Computed values

We ran r2SCAN0 on LiSrAl3N4 (space group P-1) and found that its ΔEf is -1.40 eV per atom.
We ran BEEF-vdW, with its ensemble's spread on cerussite (PbCO3) (space group Pnma) and found that its ΔEf is -1.42 eV per atom. Experimentally, it has a formation enthalpy of -699.1 kJ/mol (orthorhombic, 298 K).
When RbSc(SeO3)2 (space group P63mc) is calculated with r2SCAN+D3, the ΔEf is -1.92 eV per atom.
When InMnNi2 (space group Fm-3m) is calculated with DFT-PBE, the ΔEf is -0.08 eV per atom. As measured, it has a formation enthalpy of -97.99 kJ/mol, or -0.2539 eV/atom (298 K, direct reaction calorimetry).